Computed values

Q: What does PET-OMat-S (machine-learned potential) give for BaNaMg2In2 [P-3m1]?
A: The bulk elastic modulus is 25 GPa.

Task: estimate the r²SCAN result for BaTeSe2 [P4mm] (+2% biaxial strain in the (001) plane).
Answer: strain perpendicular to the (001) plane -0.685 %

Q: What does r²SCAN give for triclinic CuLu3O6 [No. 2] (+3% [100] uniaxial strain, lateral dimensions fixed)?
A: The lowest q = 0 optical phonon frequency ν_opt (minus sign if imaginary) is 76.74 cm^-1.

Q: What does PBE0-1/3 give for monoclinic Sr5S4Se [No. 12]?
A: The calculated smallest valence-to-conduction band gap at the same k-point is 4.889 eV.

Task: estimate the rev-vdW-DF2 result for orthorhombic AgAuZr2 [No. 65] (constrained to the Zr2AuZn lattice).
Answer: density of states N(E) averaged over approximately EF ± 0.2 eV 0.970 states/eV per atom and ⟨vF⟩ 5.142 10⁵ m/s

Task: estimate the PBEsol result for monoclinic Ga2InAg3O6 [No. 12].
Answer: bulk elastic modulus 143 GPa

Q: What does r²SCAN give for B19 AuTi [No. 51]?
A: The density of states N(E) averaged over approximately EF ± 0.2 eV is 0.739 states/eV per atom, the ⟨vF⟩ is 3.648 10⁵ m/s, the spin polarization near the Fermi level is 11.88 % and the maximum local spin moment is 0.991 Bohr magnetons.
In the lab, it shows an ordered moment of 0.15 μB (orthorhombic Pmma, for Ti, neutron diffraction).

Q: What does MACE-MPA-0 (machine-learned potential) give for hexagonal Ru6ZrSi4 [No. 187]?
A: The Hill shear modulus is 93.21 GPa, the Young's modulus (Voigt–Reuss–Hill average) is 246.2 GPa, the C11 is 349.9 GPa, the C12 is 144.1 GPa, the C13 is 193.8 GPa and the C33 is 299.2 GPa.

Task: estimate the r²SCAN result for triclinic BiHgRbBr3Cl3 [No. 1] (remark: doubtful: two programs disagree under PBEsol).
Answer: directional harmonic mean hole mass ⟨1/mh*⟩⁻¹ 5.209 m0

Q: What does PBEsol give for rhombohedral In4Ca2SO7 [No. 160]?
A: The static relative permittivity is 12.

Q: What does MACE-MPA-0 (machine-learned potential) give for tetragonal Al2CdTe4 [No. 125] (remark: without LO-TO splitting)?
A: The highest phonon wavenumber at q = 0 (without LO–TO splitting) is 321 cm^-1.

Q: What does PET-OMAD-S (machine-learned potential) give for tetragonal AlAu2BSe4 [No. 82]?
A: The lowest q = 0 optical phonon frequency ν_opt (minus sign if imaginary) is -25.57 cm^-1.

Task: estimate the r²SCAN result for trigonal TaMoTiSe6 [No. 156] (remark: doubtful: it includes the strain energy of another functional's geometry).
Answer: formation energy per atom -0.9 eV atom⁻¹

Task: estimate the HSE06 result for monoclinic CuBaBSe3 [No. 12].
Answer: volume per atom 25 A^3/atom

Task: estimate the AM05 result for VMoSi [Ima2] (remark: doubtful: it includes the strain energy of another functional's geometry).
Answer: formation energy per atom -0.5 eV atom⁻¹

Task: estimate the AM05 result for cubic K2TeI6 [No. 225].
Answer: formation energy per atom -1.0 eV atom⁻¹

Task: estimate the OFR2 result for Pd2Au [I4/mmm].
Answer: volume per atom 15 A^3/atom

Q: What does LDA give for infinite-layer CuCaO2 (uniaxial strain ∥ [110]: +1.5%)?
A: The volume per atom is 11 A^3/atom.

Task: estimate the MACE-MPA-0 (machine-learned potential) result for orthorhombic TiWNb2Si4 [No. 25] (remark: doubtful: it relaxed to a cell whose proportions differ from the given one's by over 8%).
Answer: formation energy per atom -0.3 eV atom⁻¹

Q: What does PBEsol give for orthorhombic ZnCaBaS3 [No. 63]?
A: The volume per atom is 24 A^3/atom.

Task: estimate the HSE06 result for stannite ZnCu2SiTe4 (at p = 3 GPa).
Answer: volume per atom 26 A^3/atom

Q: What does r²SCAN give for monoclinic ThCdK2Te3S [No. 6]?
A: The mean interatomic distance between tellurium and its 3 nearest neighbouring atoms is 3.083 Å and the mean interatomic distance between sulfur and its 3 nearest neighbouring atoms is 2.910 Å.

Q: What does PET-OMAD-S (machine-learned potential) give for monoclinic TiZrGe2Si2 [No. 5]?
A: The bulk elastic modulus is 120 GPa.

Task: estimate the SevenNet-l3i5 (machine-learned potential) result for orthorhombic Ir5Ru [No. 65] (+3% biaxial strain parallel to (001)).
Answer: lowest q = 0 optical phonon frequency ν_opt (minus sign if imaginary) 63.32 cm^-1